Experiment gives unstrained SZn (F-43m) a volume of 19.84 Å³/atom (diffraction). We ran LDA on zinc-blende SZn ((111)-plane biaxial strain: +0.5%) and found that its volume is 19.1 Å³ per atom.
When PbSeTeZn (Cc, no. 9) is calculated with r2SCAN (remark: doubtful: this method may have relaxed the cell to another structure than the given one), the static dielectric constant is 18.0.
When Sn4GeTe5 (I4) (+2.25% shear strain between [100] and [001]) is calculated with r2SCAN, the softest optical mode frequency at q = 0 (negative if unstable) is 34.72 cm^-1.
When BiCu$_2$LiS$_4$ (I$\bar{4}$2m, no. 121) is calculated with HSE06 (remark: doubtful), the calculated electronic band gap is 0.25 eV.
When SrCaBr2 (R-3m) (+3% uniaxial strain along [1-100]) is calculated with vdW-DF2 (remark: without LO-TO splitting), the ω$_{max}$(Γ) is 146 cm^-1.
When Cu$_4$PdSn (F$\bar{4}$3m, no. 216) is calculated with PET-OMat-S (machine-learned potential), the v$_L$ (polycrystal) is 4.110 km/s, the v$_t$ (polycrystal) is 1.776 km/s and the Debye temperature (elastic) is 247.3 K.
We ran r²SCAN-L on CuPt3 (Pmmm) and found that its volume is 14.9 Å³ per atom.
As measured, BiO3Sc (C2) has a volume of 13.73 Å³/atom (diffraction). When BiO$_3$Sc (R$\bar{3}$, no. 148) is calculated with PBEsol, the volume is 13.6 Å³ per atom.
We ran r²SCAN+rVV10 on Sn2GaSbS5 (R3m) (remark: doubtful: it relaxed to a cell whose proportions differ from the given one's by over 8%) and found that its calculated electronic band gap is 0.42 eV.
When C$_3$Ca$_3$Se (P$\bar{6}$m2, no. 187) ((0001)-plane biaxial strain: -1%) is calculated with HSE06, the calculated direct gap E$_g$,dir is 2.801 eV, the elastic strain energy is 2.209 meV atom⁻¹ and the avg. in-plane stress (+ = tension) is -1.775 GPa.
In experiments on Ag (P63/mmc), the volume is 17.81 Å³/atom (diffraction). When hcp Ag is calculated with HSE12s, the volume is 18.0 Å³ per atom.
We ran HSE06 on Ag3SeF2 (Immm) and found that its mean density of states in a window of roughly ±0.2 eV centred on E$_F$ is 0.172 states/eV per atom.
When Ag2HgBr2I2 (P1) is calculated with mTASK, the electron effective mass m* is 0.54 m₀.
When Pt2Mo-type VNi2 (Immm) (+3% uniaxial strain along [001], other dimensions held) is calculated with r²SCAN+rVV10, the mean density of states in a window of roughly ±0.2 eV centred on E$_F$ is 0.807 states/eV per atom, the Fermi-surface average of v$_F$ is 3.639 10⁵ m/s, the elastic strain energy is 12.10 meV atom⁻¹ and the axial stress under uniaxial loading (tensile positive) is 11.23 GPa.
When HfS (I41md) (-1% biaxial strain in the (001) plane) is calculated with BEEF-vdW, the volume is 17.0 Å³ per atom.
When Hf$_3$S$_2$SeTe$_3$ (R3, no. 146) ((0001)-plane biaxial strain: -3%) is calculated with rVV10 (remark: without LO-TO splitting), the ω$_{max}$(Γ) is 284 cm^-1.
We ran B3LYP on BBrMg$_2$N$_2$ (C2/c, no. 15) and found that its calculated direct gap E$_g$,dir is 5.555 eV.
When Ca$_2$HgSSe$_2$ (Cmc2$_1$, no. 36) is calculated with M05, the calculated electronic band gap is 3.56 eV.
When GeLuTe$_3$ (P$\bar{3}$1m, no. 162) is calculated with rVV10+SOC (remark: doubtful: the gap is so narrow that the bands may be inverted), the harmonic average of the effective mass of holes over crystal directions is 0.231 m₀.
We ran LDA on NbRbS$_2$ (P$\bar{6}$m2, no. 187) and found that its E$_{form}$ is -1.38 eV per atom.
We ran HSE06 on Al$_2$YZn$_2$ (I4/mmm, no. 139) and found that its softest optical mode frequency at q = 0 (negative if unstable) is 102.1 cm^-1.
We ran PET-OMAD-S (machine-learned potential) on AlAs$_3$Ga$_3$Sb (Pmm2, no. 25) (remark: without LO-TO splitting) and found that its ω$_{max}$(Γ) is 335 cm^-1.
When Al$_3$InP$_4$ (Pmm2, no. 25) is calculated with HSE06, the calculated electronic band gap is 2.19 eV.
We ran PBEsol on Cu$_2$S$_3$SeSiZn (Cm, no. 8) and found that its electron effective mass m* is 0.17 m₀.
We ran r²SCAN+D4 on Al$_4$AsSb$_3$ (P2$_1$, no. 4) (remark: doubtful: the gap is so narrow that the bands may be inverted) and found that its electron effective mass m* is 0.06 m₀.
When Au$_2$HfTi (P4mm, no. 99) ((001)-plane biaxial strain: -2.25%) is calculated with LDA, the mean density of states in a window of roughly ±0.2 eV centred on E$_F$ is 0.521 states/eV per atom, the Fermi-surface average of v$_F$ is 4.517 10⁵ m/s, the elastic strain energy is 10.78 meV atom⁻¹ and the avg. in-plane stress (+ = tension) is -4.534 GPa.
We ran TASK on STi (P$\bar{6}$2m, no. 189) and found that its calculated electronic band gap is 0.00 eV.
When BaBiBrO$_2$ (I4mm, no. 107) is calculated with r2SCAN, the softest optical mode frequency at q = 0 (negative if unstable) is 64.46 cm^-1, the relative permittivity ε$_r$ (electronic contribution, averaged over directions) is 4.586, the direction-averaged n(0) is 2.142 and the optical anisotropy Δn (n$_e$ − n$_o$) is -0.222.
We ran rSCAN on Ti3Sn (Pm-3m) (+0.5% uniaxial strain along [111]) and found that its mean density of states in a window of roughly ±0.2 eV centred on E$_F$ is 1.239 states/eV per atom.
We ran N12-SX on HP1-SiS2 (P21/c) (+1.6% uniaxial strain along [010]) and found that its calculated electronic band gap is 4.38 eV.
When Co$_5$Cr (P4/mmm, no. 123) is calculated with MACE-MPA-0 (machine-learned potential), the volume is 10.8 Å³ per atom.
We ran PBEsol on As$_4$IKO$_6$ (P6/mmm, no. 191) (remark: without LO-TO splitting) and found that its ω$_{max}$(Γ) is 768 cm^-1.